Simulation summary

MnPt7 in R-3m, rhombohedral
functional: PBEsol
density: 19.87 g/cm³
mean distance to the nearest neighbour: 2.758 Å
lattice constant a: 5.518 Å
lattice constant c: 13.51 Å
mean distance from the Pt site to its 12 nearest neighbours: 2.758 Å

NbPt6Zn in Amm2
functional: r2SCAN
density: 18.09 g/cm³
mean distance to the nearest neighbour: 2.746 Å
lattice constant a: 7.844 Å
lattice constant b: 5.581 Å
lattice constant c: 16.71 Å

ScPt2Cd in Fm-3m, cubic
functional: r2SCAN
density: 13.05 g/cm³
mean distance to the nearest neighbour: 2.828 Å
lattice constant a: 6.531 Å
mean distance from the Pt site to its 8 nearest neighbours: 2.828 Å

Hf5Mo2 in I4/mmm, tetragonal
functional: r2SCAN
density: 12.70 g/cm³
mean distance to the nearest neighbour: 2.942 Å
lattice constant a: 3.203 Å
lattice constant c: 27.64 Å
mean distance from the Hf site to its first shell of neighbours: 3.203 Å

CaBe2Ge2-type LaPt2Ge2
functional: PBEsol
density: 11.75 g/cm³
mean distance to the nearest neighbour: 2.650 Å
lattice constant a: 4.381 Å
lattice constant c: 9.934 Å
mean distance from the La site to its 16 nearest neighbours: 3.323 Å

NaLiZrF6 in P312, trigonal
functional: r2SCAN
density: 3.550 g/cm³
mean distance to the nearest neighbour: 2.049 Å
lattice constant a: 5.176 Å
lattice constant c: 4.742 Å
mean distance from the Zr site to its 6 nearest neighbours: 2.026 Å

tin monosulfide (SnS) in P-6m2, hexagonal
functional: PBEsol
density: 5.407 g/cm³
mean distance to the nearest neighbour: 2.876 Å
lattice constant a: 3.771 Å
lattice constant c: 3.759 Å
mean distance from the Sn site to its 6 nearest neighbours: 2.876 Å
experimental value: SnS (herzenbergite, Pnma): density = 5.197 g/cm³ (calculated from X-ray cell)

TiMo2 in Fd-3m
functional: r2SCAN
density: 7.876 g/cm³
mean distance to the nearest neighbour: 2.765 Å
lattice constant a: 7.395 Å
mean distance from the Ti site to its 16 nearest neighbours: 3.100 Å

Mn4BC in P4/mbm
functional: r2SCAN
density: 7.966 g/cm³
mean distance to the nearest neighbour: 2.016 Å
lattice constant a: 4.967 Å
lattice constant c: 8.198 Å
mean distance from the Mn site to its first shell of neighbours: 2.372 Å

YLiO2 in P63/mmc
functional: PBEsol
density: 3.581 g/cm³
mean distance to the nearest neighbour: 1.902 Å
lattice constant a: 3.451 Å
lattice constant c: 11.50 Å
mean distance from the Li site to its 2 nearest neighbours: 1.777 Å
experimental value: YLiO2 (phase not stated): density = 4.12 g/cm³

Ni3Ge in Fm-3m, cubic
functional: PBEsol
density: 9.373 g/cm³
mean distance to the nearest neighbour: 2.428 Å
lattice constant a: 5.607 Å
mean distance from the Ni site to its 8 nearest neighbours: 2.428 Å

MnRhCoAl in P-43m, cubic
functional: PBEsol
density: 8.197 g/cm³
mean distance to the nearest neighbour: 2.506 Å
lattice constant a: 5.824 Å

CaZn2Si2 in I4/mmm, tetragonal
functional: r2SCAN
density: 4.205 g/cm³
mean distance to the nearest neighbour: 2.578 Å
lattice constant a: 4.211 Å
lattice constant c: 10.11 Å
experimental value: a = 4.173, c = 10.576 Å (single crystal, single-crystal X-ray diffraction)

Ba3LaAg4 in R-3m, rhombohedral
functional: r2SCAN
density: 6.365 g/cm³
mean distance to the nearest neighbour: 3.335 Å
lattice constant a: 5.628 Å
lattice constant c: 28.02 Å
mean distance from the Ba site to its 8 nearest neighbours: 3.504 Å

Ru3Co in Imm2, orthorhombic
functional: r2SCAN
density: 11.70 g/cm³
mean distance to the nearest neighbour: 2.578 Å
lattice constant a: 2.686 Å
lattice constant b: 8.365 Å
lattice constant c: 4.576 Å
mean distance from the Co site to its 12 nearest neighbours: 2.626 Å

scheelite lutetium niobate
functional: HSE06
density: 7.697 g/cm³
mean distance to the nearest neighbour: 1.935 Å
lattice constant a: 5.138 Å
lattice constant c: 10.85 Å
mean distance from the Nb site to its 4 nearest neighbours: 1.863 Å